First-principles data

compound  symmetry  case  method  remark  result  experiment
YRu2Si2 (yttrium ruthenium silicide)  I4/mmm, no. 139  Zr incorporated on the Y sublattice, 1 of 5 replaced  WC  -  density of states within about 0.4 eV of the Fermi level 0.489 states/eV per atom  -
ordered ZnSe0.5S0.5  P-4m2, no. 115  -  HSE06@PBE  -  calculated band gap 2.73 eV  -
YScAlN3 (yttrium scandium aluminum nitride)  C2/m, no. 12  (100) slab, 9.6-Å-thick slab  DFT-LDA  -  calculated band gap 0.85 eV  -
zirconium mononitride  -  (10-10) thin film, thickness ~8 Å, Ta replacing the outermost Zr atoms  DFT (PBE)  -  mean distance to the nearest neighbour 2.204 Å; height between the outermost atoms 6.662 Å; distance from a replaced site to the nearest atom of the rest of the film 2.135 Å  -
W3S5Te  Cm, no. 8  2D form, 1L nanosheet  revPBE  doubtful  hole mass (harmonic mean over directions) 0.503 m_e  -
rock-salt tantalum monocarbide  Fm-3m, no. 225  N incorporated on the C sublattice, 1 of 16 replaced  optB88-vdW  doubtful: it includes the strain energy of another functional's geometry  substitution energy -1.05 eV  -
SrSnS3 (strontium tin sulfide)  Pnma, no. 62  (010) slab, 5.8-Å-thick slab  r2SCAN meta-GGA  -  ionization potential 6.41 eV  -
ZrSnSe4 (zirconium tin selenide)  P2/m, no. 10  2D form, thickness of 2 layers  DFT-LDA  -  density of states within about 0.2 eV of the Fermi level 0.242 states/eV per atom  -
ordered W0.5Mo0.5N  Imm2, no. 44  neutral W-on-Mo antisite, 32-site supercell, all Δμ = 0 relative to the elemental phases  SevenNet-l3i5 (machine-learned potential)  -  defect formation energy 0.43 eV  -
rock-salt gallium(II) telluride  Fm-3m, no. 225  neutral Te vacancy, 32-atom supercell, Ga-rich conditions  DFT (PBEsol)  doubtful  defect formation energy 1.37 eV  -
rock-salt PbSe  Fm-3m  -  DFT (PBEsol)  -  bulk modulus 54 GPa  bulk modulus 54 GPa (clausthalite)
ordered In0.2Ga0.4Al0.4As0.2P0.8  Cm, no. 8  -  DFT (PBE)  -  density 3.761 g/cm³; mean distance to the nearest neighbour 2.406 Å; lattice constant a 13.21 Å; lattice constant b 3.984 Å; lattice constant c 9.762 Å; β of the conventional cell 119.3 °  -
ordered BiSBr0.5Cl0.5  Pmn21, no. 31  -  PET-MAD-S 1.6+D3(BJ) (machine-learned potential)  -  bulk modulus 24 GPa  -
ordered Sc0.5Al0.25In0.25N  Cm, no. 8  -  PET-OMat-S (machine-learned potential)  -  volume 11.2 Å³ per atom  -
full-Heusler TiFe2Sn(110)  -  10.5-Å-thick slab  revPBE  doubtful: it includes the strain energy of another functional's geometry  surface energy 1.89 J/m²  -
alpha-germanium monoselenide  -  2D form, thickness of 2 layers  r2SCAN meta-GGA  -  electron affinity 3.51 eV  GeSe (Pnma): electron affinity 4.27 eV (ionisation energy less the band gap)
ordered CsCaBr2.5Cl0.5  I4/mmm, no. 139  -  DFT (PBE)  -  elastic Debye temperature 177.1 K  -
ordered GaSb0.25P0.75  P-43m, no. 215  -  PET-MAD-S 1.6 (machine-learned potential)  -  energy of formation -0.38 eV per atom  -
ZrTiSi2O8  P-4m2  -  HSE06 hybrid DFT  -  calculated band gap 5.89 eV  -
orthorhombic perovskite strontium hafnium oxide(100)  Pnma, no. 62  11.5-Å-thick slab  DFT (PBEsol)  -  mean distance to the nearest neighbour 2.100 Å; distance between the film's outermost nuclei 10.51 Å; shortest distance between two atoms 1.923 Å  -
lanthanum orthoniobate  I41/a, no. 88  -  HSE06@PBE  -  calculated smallest direct gap 6.236 eV  LaNbO4 (monoclinic fergusonite, C2/c): band gap 4.35 eV (powder, UV-vis diffuse reflectance)
ordered W0.5Mo0.5AsI  -  2D form  DFT-LDA  -  lattice constant a 3.385 Å; lattice constant b 6.076 Å; mean distance to the nearest neighbour 2.613 Å; height between the outermost atoms 10.23 Å; mean distance from W to its 8 nearest neighbours 2.705 Å  -
orthorhombic cadmium diphosphide  -  neutral P self-interstitial, calculated in a cell of 24 atoms  HSE06+D3(BJ)  -  calculated gap between filled and empty levels 0.000 eV  -
Pt6TeSe10S  -  sheet  GFN1-xTB (tight binding)  -  energy of mixing from Pt3Se5S and Pt3TeSe5 as such sheets -0.473 meV/atom  -
LaRu3SiGe  P63/mmc, no. 194  -  r2SCAN meta-GGA  doubtful: it includes the strain energy of another functional's geometry  energy of mixing from LaRu3Ge2 and LaRu3Si2 in the P6/mmm structure 8.637 meV/atom  -
Al8GeP7  Cm, no. 8  small pair separation  PET-MAD-S 1.6 (machine-learned potential)  -  interaction energy of the pair (negative for attraction) -0.551 eV  -
ordered Mg0.2Zn0.8O  R-3m, no. 166  neutral Mg vacancy, 40-site supercell, all Δμ = 0 relative to the elemental phases  r2SCAN meta-GGA  -  defect formation energy 7.69 eV  -
graphite (carbon)  P63/mmc, no. 194  substitutional B (site 1 of 2), +3% (0001) epitaxial strain, dopant fraction 1/48  DFT-LDA  doubtful  net spin moment of the cell 0.064 μB; largest spin moment on one atom 0.002 μB  -
GeSiO4  Cmmm  -  HSE03  -  calculated smallest direct gap 4.280 eV  -
In2AlSb3  P3m1  (11-20) surface, 4.5 Å film  HSE06@PBE  -  calculated band gap 1.67 eV  -
ordered AlIn0.5Ga1.5AsN2  P1, no. 1  -  PET-MAD-S 1.6 (machine-learned potential)  -  transverse speed of sound in a polycrystal 3.613 km/s; elastic Debye temperature 487.9 K  -
Ni-Ag compound NiAg  P-6m2, no. 187  (11-20) slab, 6.7-Å-thick slab  PET-OMat-S (machine-learned potential)  -  surface energy 1.11 J/m²  -